Computed values

HfMoSi2C4 [P3m1] by r2SCAN meta-GGA -> calculated Eg 0.00 eV
MoS2 (molybdenum(IV) sulfide), freestanding sheet, uniaxially strained in-plane by +1.5%, normal to a shortest lattice vector by SCAN -> calculated Eg 1.62 eV
ordered Ge0.5Si0.5O2 [Cmmm], (001)-plane biaxial strain: -1% by GW (G0W0 from PBE) -> calculated Eg 5.55 eV
Rb2CdSe2O6 [R-3m] by HSE06@PBE -> calculated Eg 5.74 eV; vs experiment: band gap = 4.75 eV (powder, UV-vis diffuse reflectance)
In3AlAs4 [Cm], +1.5% shear strain between [001] and [010] by DFT-LDA (remark: doubtful: the gap is so narrow that the bands may be crossed or inverted) -> calculated Eg 0.11 eV
AuBr [P42/ncm], -1.6% biaxial strain in the (001) plane by PBE0@PBE -> calculated Eg 3.03 eV
H4NF [P6_3mc] by HSE06@PBE -> calculated Eg 8.14 eV
WZrS4 [P-6m2], using the WMoS4 cell parameters by PBE+rVV10L -> calculated Eg 0.00 eV